[PET-OMat-S (machine-learned potential)] Ba2Au2CoO2Se2 (I4/mmm, no. 139): bulk elastic modulus = 66 GPa
[WC] CaY2InS (P4/mmm): bulk elastic modulus = 61 GPa
[PBEsol] Ca2Fe3CoSi4 (C222, no. 21): bulk elastic modulus = 119 GPa
[PET-OMAD-S (machine-learned potential)] Ag2ZnSiSe4 (I-4, no. 82): bulk elastic modulus = 60 GPa
[BEEF-vdW] K2CaHfS4 (P2/m, no. 10): bulk elastic modulus = 43 GPa
[PBEsol] TlCdPCl6 (P312): bulk elastic modulus = 20 GPa
[HSE06+D3(BJ)] Hf2TiTe6 (P-3m1): bulk elastic modulus = 38 GPa
[PET-OMAD-S (machine-learned potential)] alpha-copper indium diselenide: bulk elastic modulus = 60 GPa; vs experiment: bulk modulus 72 GPa (X-ray diffraction in a diamond anvil cell)
[GFN1-xTB (tight binding)] W2MoS5Te (Cm): bulk elastic modulus = 71 GPa
[PBEsol] K2YTlI6 (R3): bulk elastic modulus = 13 GPa
[SevenNet-l3i5 (machine-learned potential)] Be2CdZn2Te5 (R3m): bulk elastic modulus = 44 GPa
[PBEsol] In2Al3As3P2 (Imm2, no. 44): bulk elastic modulus = 70 GPa
[PBEsol] CsYLuF7 (Amm2, no. 38): bulk elastic modulus = 66 GPa
[PET-MAD-S 1.6 (machine-learned potential)] ScPS2 (Cm, no. 8): bulk elastic modulus = 25 GPa
[PBEsol] ScInN2 (P4/nmm, no. 129): bulk elastic modulus = 194 GPa
[PBEsol] Ga2AlBN4 (P-42m): bulk elastic modulus = 226 GPa
[MACE-MPA-0 (machine-learned potential)] Y2Cu3In (Cm, no. 8): bulk elastic modulus = 70 GPa
[SevenNet-0 (machine-learned potential)] CaSnSeTe (Pmm2, no. 25): bulk elastic modulus = 28 GPa
[PET-OMat-S (machine-learned potential)] Fe6Co4NiPt (C2/m, no. 12): bulk elastic modulus = 170 GPa
[PBEsol] RbCsHg2As2 (P-3m1): bulk elastic modulus = 29 GPa
[PBEsol] ZrPbO4 (I4_1md, no. 109): bulk elastic modulus = 171 GPa
[PBEsol] HfTa2C3 (P-3m1, no. 164): bulk elastic modulus = 242 GPa
[MACE-MPA-0 (machine-learned potential)] VCrIr3Mn3 (P-6m2, no. 187): bulk elastic modulus = 186 GPa
[r²SCAN] Ag2CrInO4 (C2/m) (remark: not the ground state): bulk elastic modulus = 142 GPa